CaAg2Zn4 [No. 139]
functional: DFT (r2SCAN)
volume: 17 Å³/atom

C14H8Cl3N3O5Pb [P-1]
functional: r2SCAN+rVV10
volume: 12 Å³/atom

KFeNpN3 [P-1]
functional: DFT (r2SCAN)
volume: 17 Å³/atom

Bi2NiPtO6 [No. 146]
functional: r2SCAN+U
volume: 13 Å³/atom

Cs2Li2NpTe4 [C2/m]
functional: r2SCAN+rVV10
volume: 35 Å³/atom

Sr4Pd3Au [No. 25]
functional: DFT (r2SCAN)
volume: 28 Å³/atom

La2PdPt4Sn3 [P-4m2]
functional: DFT (r2SCAN)
volume: 22 Å³/atom

Ti6ZnAl [P4/mmm]
functional: DFT (r2SCAN)
volume: 16 Å³/atom

RbK3As2O5 [No. 8]
functional: DFT (r2SCAN)
volume: 20 Å³/atom

Cs3Rh2O4 [No. 63]
functional: DFT (r2SCAN)
volume: 21 Å³/atom

Rb2BiSbO4 [No. 5]
functional: DFT (r2SCAN)
volume: 21 Å³/atom

ScSnO2F [No. 99]
functional: DFT (r2SCAN)
volume: 15 Å³/atom

HgCr5Se8 [No. 12]
functional: DFT (r2SCAN)
volume: 22 Å³/atom

La2AuGaAl6 [No. 99]
functional: DFT (r2SCAN)
volume: 21 Å³/atom

YZrP2 [No. 123]
functional: DFT (r2SCAN)
volume: 20 Å³/atom

Mg2ZrCo9 [R-3m]
functional: DFT (r2SCAN)
volume: 13 Å³/atom

CaCr(PO4)2 [P-3]
functional: r2SCAN+U
volume: 11 Å³/atom

HfCo4Ge2 [No. 136]
functional: DFT (r2SCAN)
volume: 13 Å³/atom

Cu2MoO4(SeO3) [No. 14]
functional: r2SCAN+U+rVV10
volume: 13 Å³/atom
expt.: volume 13.56 Å³/atom (293 K, diffraction)

Ba6Mg23 [Fm-3m]
functional: DFT (r2SCAN)
volume: 30 Å³/atom

C14H6Br2O2 [P-1]
functional: r2SCAN+rVV10
volume: 11 Å³/atom
expt.: volume 11.91 Å³/atom (100 K, diffraction)

Zr5Nb2 [I4/mmm]
functional: DFT (r2SCAN)
volume: 22 Å³/atom

CrCmTeO6 [No. 163]
functional: r2SCAN+U
volume: 13 Å³/atom

V3Fe2Ga2 [No. 166]
functional: DFT (r2SCAN)
volume: 13 Å³/atom